Computed values

[DFT (PBEsol)] Y₄RuZn₃ in P4/mmm, tetragonal, in the Y₄RuCu₃ lattice: calculated band gap = 0.0 eV
[hybrid DFT (HSE06)] Zr₄Ge₂CN in P-3m1, trigonal: volume = 16 Å³/atom
[DFT (PBEsol)] GeSi₂C₃ in Cm, monoclinic, (001) plane strained biaxially by +1%: longest distance from Si to its first shell of neighbours = 1.946 Å, strain normal to the (001) plane = -0.458 %
[hybrid DFT (HSE06)] Fr₂Mn₂Br₅Cl in Amm2, orthorhombic (remark: not the ground state): highest zone-centre vibration of the computed cell = 241.5 cm⁻¹, largest spin moment on one atom = 4.601 μB, energy of mixing from FrMnCl3 and FrMnBr3 in the P63/mmc structure = 1.152 meV/atom
[DFT (r2SCAN)] BeZn₃S₄ in R3m, rhombohedral, +2.4% [1-100] uniaxial strain: lattice constant a = 3.782 Å, lattice constant c = 36.44 Å, density = 3.742 g/cm³, mean distance to the nearest neighbour = 2.248 Å, shortest distance from Zn to its first shell of neighbours = 2.312 Å, longest distance from Zn to its first shell of neighbours = 2.330 Å
[r2SCAN+D3(BJ)] Sr₂CdH₆ in Fm-3m, cubic: static permittivity = 25
[MACE-MPA-0 (machine-learned potential)] Zr₂TiHfO₈ in Imm2, orthorhombic: volume = 13 Å³/atom
[SCAN+rVV10] Rb₃KS₂ in P-4m2, tetragonal: hole mass (harmonic mean over directions) = 2.666 m_e
[PET-OMAD-S (machine-learned potential)] M-YTaO₄: volume = 12 Å³/atom; vs experimental value: YTaO4 (P2/c): volume 12.21 Å³/atom (diffraction)
[DFT (PBEsol)] CuAlS₂ in P-4m2, tetragonal: volume = 18 Å³/atom; vs experimental value: CuAlS2 (I-42d): volume 18.57 Å³/atom (diffraction)
[DFT (PBEsol)] PbB2GeO6 in R-3: hole mass (harmonic mean over directions) = 1.656 m_e, shear modulus (Hill average) = 57.29 GPa, Young's modulus (Hill average) = 150.1 GPa, elastic constant C11 = 293.4 GPa, elastic constant C12 = 94.44 GPa
[hybrid DFT (HSE06)] KNaSn₂Cl₆ in R3, rhombohedral: calculated smallest direct gap = 4.191 eV
[PET-MAD-S 1.6+D3(BJ) (machine-learned potential)] IF₃ in Cmc2₁, orthorhombic, external pressure of 2 GPa (remark: doubtful: it relaxed to a cell whose proportions differ from the given one's by over 8%): lowest optical phonon at the zone centre (negative if imaginary) = -33.16 cm⁻¹
[DFT (r2SCAN)] In₃AlN₄ in P-43m, cubic, (001)-plane biaxial strain: +2%, cell clamped out of plane: mean distance to the nearest neighbour = 2.035 Å, shortest distance from Al to its first shell of neighbours = 1.943 Å, longest distance from Al to its first shell of neighbours = 1.943 Å
[rMS-RPBEl] L12 TiRh₃, -1.5% [001] uniaxial strain: volume = 14 Å³/atom; vs experimental value: unstrained TiRh3 (Pm-3m): volume 13.96 Å³/atom (diffraction)
[PET-OMat-S (machine-learned potential)] Pb₃SnSe₃Te in R3m, rhombohedral, (0001) plane strained biaxially by -2%: lowest optical phonon at the zone centre (negative if imaginary) = 27.79 cm⁻¹